Computed values

PBEsol run on half-Heusler HfNiSi finished: volume per atom = 15.6 A^3/atom
PBE+D3(BJ) run on monoclinic S4 Sn1 V1 (space group No. 10), -0.8% strain applied along the [001] axis finished: volume per atom = 19.4 A^3/atom
LDA run on trigonal As2 Ge2 Te5 (space group No. 164), +3% strain applied along the [11-20] axis finished: volume per atom = 26.0 A^3/atom
PBE run on 6H-perovskite LiBa3Ru2O9 (remark: not the ground state) finished: volume per atom = 14.0 A^3/atom; vs observed: volume 13.65 Å³/atom (293 K, diffraction)
LDA run on LiNbO2 (space group P63/mmc), at 1.5 GPa finished: volume per atom = 9.1 A^3/atom; vs observed: LiNbO2 (P63/mmc) at ambient pressure: volume 9.66 Å³/atom (diffraction)
PET-OMat-S (machine-learned potential) run on ZnSnBi2 (space group R3m) finished: volume per atom = 36.2 A^3/atom
GFN1-xTB (tight binding) run on zinc-blende BP (space group F-43m), -1.5% uniaxial strain along [111] finished: volume per atom = 11.8 A^3/atom; vs observed: unstrained BP (F-43m): volume 11.68 Å³/atom (diffraction)
PBE run on hexagonal Sn1 Ti2 (space group No. 194), at p = 7.5 GPa finished: volume per atom = 17.6 A^3/atom; vs observed: Sn1 Ti2 (P63/mmc) at ambient pressure: volume 17.81 Å³/atom (diffraction)
PET-MAD-S 1.6 (machine-learned potential) run on rhombohedral Fe1 O6 Ru1 Ti2 (space group No. 146) finished: volume per atom = 9.8 A^3/atom
PBEsol run on cubic Bi1 Cl3 (space group No. 221), (001) biaxial strain, ε = +2% finished: volume per atom = 40.2 A^3/atom; vs observed: unstrained Bi1 Cl3 (Pna21): volume 27.58 Å³/atom (diffraction)
MACE-MPA-0 (machine-learned potential) run on monoclinic Mo1 N2 W1 (space group No. 9) (remark: doubtful) finished: volume per atom = 9.9 A^3/atom
LDA+SOC run on fcc Sn (remark: doubtful: the k-mesh, or the interpolation on it, may be too coarse) finished: volume per atom = 25.7 A^3/atom; vs observed: Sn (I41/amd): volume 27.05 Å³/atom (diffraction)